DFT results

With rigid-ion Morse (force field), we obtain for SrZrO3 in Cmcm (-2.25% biaxial strain in the (001) plane) a volume of 13.6 Å³/atom. Measurements on unstrained SrZrO3 (Pnma) find a volume of 13.79 Å³/atom (diffraction).
Calculations on RuTeSe in Pmn2_1, orthorhombic with DFT-PBE yield a volume of 21.7 Å³/atom.
With DFT-PBE, we obtain for Sc2GaAlN4 in Pmm2, orthorhombic a volume of 12.1 Å³/atom.
With DFT-PBEsol, we obtain for MgSnO2 in P2_1/m, monoclinic (uniaxial strain ε = +1% along [010]) a volume of 16.0 Å³/atom.
With DFT-r2SCAN, we obtain for antifluorite Li2Se a volume of 18.1 Å³/atom. In the lab, Li2Se (Fm-3m) shows a volume of 18.05 Å³/atom (diffraction).
With DFT-PBEsol, we obtain for Zn3PAs in Cmme, orthorhombic (at a pressure of 16 GPa) a volume of 16.1 Å³/atom.
Calculations on NbTiSe3Te in P3m1 (+1.5% biaxial strain in the (0001) plane) with rev-vdW-DF2 yield a volume of 23.1 Å³/atom.
Calculations on Pb2SSe in R-3m, rhombohedral with DFT-PBEsol yield a volume of 26.9 Å³/atom.
With PET-OMat-S+D3(BJ) (machine-learned potential), we obtain for Mo4S3Se3Te2 in P3m1, trigonal a volume of 19.8 Å³/atom.
Calculations on SnGeS4 in P-3m1, trigonal with rev-vdW-DF2 yield a volume of 21.4 Å³/atom.
Calculations on InGa2P3 in R3 (at 1.5 GPa) with PET-OMAD-S (machine-learned potential) yield a volume of 21.4 Å³/atom.
Calculations on MgZnS2 in R-3m, rhombohedral with DFT-PBE yield a volume of 17.2 Å³/atom.
Calculations on ScGaN2 in P-4m2, tetragonal with DFT (LDA) yield a volume of 12.6 Å³/atom.
Calculations on Li2NdIn in Fm-3m, cubic with DFT-PBE (remark: not the ground state) yield a volume of 22.2 Å³/atom.
With PBE+D3(BJ), we obtain for CdSn2Zn3O6 in Pmm2 (at 6 GPa) a volume of 12.4 Å³/atom.
Calculations on zinc blende CdS (uniaxial strain ε = +1% along [001]) with DFT-PBEsol yield a volume of 24.8 Å³/atom. Experiment gives unstrained CdS (F-43m) a volume of 24.81 Å³/atom (diffraction).